We ran PET-OMAD-S (machine-learned potential) on Ta2O5 (tantalum oxide) (Cmmm) (ε_biax = +1% in the (001) plane) and found that its ΔE vs. the undeformed cell is 4.715 meV/atom and its mean in-plane stress (negative in compression) is 5.355 GPa. When the Hf-Au-Cu compound HfAuCu (P4/nmm) is calculated with DFT (PBEsol), the electronic density of states near the Fermi level (within about 0.2 eV) is 0.472 states/eV per atom, the C11 is 170.2 GPa, the C12 is 171.1 GPa, the C13 is 127.6 GPa, the C33 is 261.1 GPa and the C44 is 52.63 GPa. When BSiPN4 (R3) is calculated with DFT (PBEsol), the heat of formation is -0.95 eV per atom. We ran r2SCAN+rVV10 on B2 CoFe (Pm-3m) and found that its electronic density of states near the Fermi level (within about 0.2 eV) is 0.347 states/eV per atom, its average band velocity magnitude at E_F is 6.601 10⁵ m/s, its degree of spin polarisation around E_F is -26.54 % and its maximum local spin moment is 3.092 Bohr magnetons. Measurements on it find an ordered moment of 2.9 μB (for Fe, ordered alloy, neutron diffraction and magnetometer). We ran DFT (r2SCAN) on Ga4GeSb2Te (I-42m) and found that its mean atomic volume is 27.7 Å3/atom. We ran r2SCAN+rVV10 on cubic Laves phase LaNi2 and found that its mean atomic volume is 16.0 Å3/atom. Measurements on it find a volume of 16.80 Å³/atom (diffraction). We ran DFT (r2SCAN) on B3Al3P2Sb4 (P3m1) and found that its lowest zone-center optical phonon frequency (negative if imaginary) is -34.02 cm^-1. We ran DFT (r2SCAN) on InGa5Al2P8 (indium gallium aluminum phosphide) (R3m) and found that its ρ is 3.783 g cm⁻³, its avg. NN distance r_NN is 2.371 Å, its unit cell dimension a is 3.898 Å, its c is 76.58 Å and its mean distance d_avg of the 4 nearest atoms from the P site is 2.390 Å. When TiTe2S (P21/m) is calculated with r2SCAN+D3(BJ), the heat of formation is -0.79 eV per atom. When Ca3GeS4 (Pmm2) is calculated with HISS, the calculated lowest direct bandgap is 1.804 eV. We ran GAM on the Mg-Hf-Au-Zn compound MgHfAu4Zn2 (P4/mmm) and found that its electronic density of states near the Fermi level (within about 0.2 eV) is 0.398 states/eV per atom. We ran DFT (r2SCAN) on L12 TaRh3 (Pm-3m) (-1.2% uniaxial strain along [001]) (remark: without LO-TO splitting) and found that its maximum zone-center phonon frequency (no LO-TO splitting) is 233 cm^-1. We ran MACE-MPA-0 (machine-learned potential) on CsAuCdTe2 (cesium gold cadmium telluride) (Cmme) and found that its heat of formation is -0.63 eV per atom. When Ba2SrNBi (P4/mmm) is calculated with PET-MAD-S 1.6+D3(BJ) (machine-learned potential) (remark: without LO-TO splitting), the maximum zone-center phonon frequency (no LO-TO splitting) is 134 cm^-1. We ran DFT (LDA) on the Cr-Mn-Ni compound CrMn2Ni (Fm-3m) (remark: doubtful) and found that its electronic density of states near the Fermi level (within about 0.2 eV) is 1.348 states/eV per atom, its average band velocity magnitude at E_F is 1.844 10⁵ m/s, its degree of spin polarisation around E_F is -47.01 %, its polycrystalline shear modulus in the Voigt-Reuss-Hill approximation is 62.16 GPa, its Hill Young's modulus E_H is 168.3 GPa and its C11 is 221.1 GPa. We ran DFT (PBEsol) on ordered Mg0.5Hg0.5O (R-3m) and found that its calculated bandgap energy is 1.85 eV. We ran DFT (LDA) on Ti2CN (Pmma) and found that its electronic density of states near the Fermi level (within about 0.2 eV) is 0.435 states/eV per atom. When BaBiO2I (I4mm) ([100]–[001] shear strain: +2.25%) is calculated with DFT (PBEsol), the ΔE vs. the undeformed cell is 0.578 meV/atom and the shearing stress (τ) is 0.354 GPa. We ran LDA (VWN) on the Rh-In-Sn compound Rh2In2Sn (P-3m1) and found that its electronic density of states near the Fermi level (within about 0.2 eV) is 0.457 states/eV per atom. When the Ti-Ir-Ru-Sn compound TiIrRuSn (I-4m2) is calculated with SevenNet-0 (machine-learned potential) (remark: doubtful: it relaxed to a cell whose proportions differ from the given one's by over 8%; without LO-TO splitting), the maximum zone-center phonon frequency (no LO-TO splitting) is 171 cm^-1. We ran revPBE0+SOC on CaLa2TiO6 (calcium lanthanum titanium oxide) (R3) and found that its calculated lowest direct bandgap is 6.062 eV. We ran hybrid DFT (HSE06) on TiV2SiC4 (Pmm2) and found that its calculated bandgap energy is 0.00 eV. We ran DFT (r2SCAN) on Cd5MgSe3Te3 (P3m1) and found that its electron effective mass m* is 0.11 m₀. We ran DFT (r2SCAN) on CdPb4Te5 (I4/mmm) and found that its calculated bandgap energy is 0.49 eV.